Q: What does r2SCAN give for NaCl-type CsI?
A: The V/N is 59.3 Å³/atom.
As measured, CsI (Pm-3m) has a volume of 47.62 Å³/atom (diffraction).